Computed values

Task: estimate the AM05 result for a sheet of BiSbSTe2.
Answer: ionization potential 5.11 eV

Q: What does PW91 give for a (11-20)-oriented WZ GaAs surface (10.0 Å film)?
A: The ionization potential is 5.15 eV.
In the lab, GaAs (F-43m) shows an ionisation energy of 5.4 eV.

Task: estimate the DFT-PBE result for a (0001)-oriented hexagonal La2O3 surface (space group P-3m1) (12.4 Å film).
Answer: ionization potential 5.56 eV

Task: estimate the PBE0@PBE result for a (11-20)-oriented CdZnSSe surface (space group P3m1) (6.1 Å film).
Answer: ionization potential 7.04 eV

Task: estimate the PBE+D3(BJ) result for a 2D sheet of BiSb3Te6 (space group Cm) (2 layers).
Answer: ionization potential 4.72 eV

Task: estimate the r2SCAN+rVV10 result for the (11-20) surface of ZnHgTe2 (space group R3m) (4.5 Å film).
Answer: ionization potential 5.42 eV

Q: What does revTPSS give for the (11-20) surface of BAlP2 (space group R3m) (7.0 Å film)?
A: The ionization potential is 5.41 eV.

Task: estimate the PBE0@PBE result for the (001) surface of GeSiO4 (space group P21) (7.1 Å film).
Answer: ionization potential 9.91 eV

Q: What does DFT (LDA) give for a 2D sheet of Sb2Te3 (space group R-3m) (1 layer)?
A: The ionization potential is 4.98 eV.

Q: What does HSEsol give for the (110) surface of AlSb (space group F-43m) (17.5 Å film)?
A: The ionization potential is 5.32 eV.
Experiment gives it an ionisation energy of 5.22 eV ((110) face).

Q: What does DFT-HSE06 give for a (11-20)-oriented surface of SnSi2 (tin silicide) (space group P3m1) (8.3 Å film, hydrogen-capped)?
A: The ionization potential is 5.07 eV.

Q: What does DFT-PBEsol give for a sheet of CdGeBr4Cl2?
A: The ionization potential is 7.06 eV.